Calculated properties

Experiment gives undoped Mg2SiO4 (forsterite, Pnma) a band gap of 8.7 eV (300 K, normal-incidence specular reflectance). When a Se(O) center in γ-magnesium orthosilicate (1/16 substitution) is calculated with r2SCAN meta-GGA, the computed widest band gap in the vicinity of the Fermi level is 2.924 eV and the computed electronic gap between occupied and empty levels is 2.924 eV.
When a neutral V(Cl) center (site 3 of 6) in AgCl6Li2Mn (space group No. 1) (30-atom simulation cell) is calculated with DFT-LDA, the total spin moment m_s of the cell is 13 μ_B and the largest single-site spin moment (m_max) is 4.222 μ_B.
We ran r2SCAN meta-GGA on an As(Ge) center (site 3 of 3) in Ge6Mn6Sc (space group No. 191) (1/18 substitution) and found that its DOS within ~0.4 eV of E_F is 0.384 states/eV per atom, its spin polarization near the Fermi level is -10.70 %, its total spin moment m_s of the cell is 38.22 μ_B and its largest single-site spin moment (m_max) is 2.475 μ_B.
We ran HSE06 hybrid DFT on a strontium disulfide(010) slab (space group No. 15) (4.5 Å thick) and found that its EA is 2.86 eV.
When Te4TiZr (space group No. 10) is calculated with r²SCAN+D3(BJ), the DOS within ~0.4 eV of E_F is 0.382 states/eV per atom.
When TaSn3Te5SSe2 (space group Pm) is calculated with r²SCAN+rVV10, the ΔE_f is -0.34 eV atom⁻¹.
We ran DFT-LDA on an I(Te) center (site 1 of 2) in Sc4SiTe3 (space group No. 139) (1/15 substitution) and found that its DOS within ~0.4 eV of E_F is 0.515 states/eV per atom.
We ran HSE06 hybrid DFT on an Al(Si) center in Hf2PdSi2 (space group No. 71) (1/16 substitution) and found that its substitution energy is 0.96 eV.
We ran PET-OMat-S (machine-learned potential) on FeGaMnNi5 (space group No. 38) and found that its average volume per atom is 11.5 Å3/atom.
When an In(Al) center in Al2ScSi (space group No. 123) (1/16 substitution) is calculated with r2SCAN meta-GGA, the substitution energy is 0.39 eV.
We ran DFT (PBEsol) on Pd substituting for Pt (site 3 of 4) in Fe2CoPt3 (space group P4/mmm) (16.7% Pd) and found that its DOS within ~0.4 eV of E_F is 0.919 states/eV per atom, its spin polarization near the Fermi level is -44.68 %, its total spin moment m_s of the cell is 17.04 μ_B and its largest single-site spin moment (m_max) is 2.890 μ_B.
In experiments on Ga3P2Sb (alloy, F-43m), the band gap is 1.65 eV (film). We ran HSE06 hybrid DFT on Ga3P2Sb (space group Cm) and found that its computed electronic band gap is 0.85 eV.
When a Cu2GaNi3(100) slab (space group No. 65) (11.0 Å thick) is calculated with r2SCAN meta-GGA, the mean NN distance is 2.438 Å, the slab thickness d between the centres of the outermost atoms is 9.254 Å and the shortest interatomic contact is 2.389 Å.
When SSe3TaW (space group No. 187) is calculated with rVV10, the DOS within ~0.4 eV of E_F is 0.427 states/eV per atom.
When a Si(Ga) center in Cu3GaSc2 (space group No. 166) (1/4 substitution) is calculated with MACE-MPA-0 (machine-learned potential), the substitution energy is -0.39 eV.
When a vanadium monoxide(11-20) slab (space group No. 166) (6.6 Å thick) is calculated with DFT (PBEsol) (remark: doubtful), the surface energy per unit area is 1.63 J/m2.
We ran TM on HfInZr4 (space group No. 10) and found that its DOS within ~0.4 eV of E_F is 1.161 states/eV per atom.
When Ni3GaTe2 (space group P63/mmc) is calculated with DFT-LDA, the DOS within ~0.4 eV of E_F is 0.625 states/eV per atom.
When a Rh(Co) center in Heusler Co2GaMn (space group No. 225) (1/16 substitution) is calculated with DFT (PBEsol), the cell length a is 5.658 Å, the average nearest-neighbor distance at the 8-coordinate dopant site is 2.505 Å and the relative change in volume per atom is 1.319 %.
We ran PBEsol+DMFT on an Au(Ge) center in Heusler Co2FeGe (space group No. 225) (1/8 substitution) and found that its largest screened d-shell local moment in the paramagnetic phase is 2.593 μ_B and its highest instantaneous on-site magnetic moment of the d electrons is 2.777 μ_B.
When Rh4Sc4Y5 (space group No. 87) is calculated with vdW-DF3-opt2, the DOS within ~0.4 eV of E_F is 1.072 states/eV per atom.
When an Ir(Ru) center in ruthenium (1/36 substitution) is calculated with HSE06 hybrid DFT, the DOS within ~0.4 eV of E_F is 0.604 states/eV per atom.
We ran HSE06 hybrid DFT on a Nb(Ti) center in B2 RuTi (1/16 substitution) (remark: doubtful) and found that its substitution energy is 1.18 eV.
When Al3As2P (space group No. 6) is calculated with HSE06 hybrid DFT, the computed widest band gap in the vicinity of the Fermi level is 2.062 eV and the computed electronic gap between occupied and empty levels is 2.062 eV.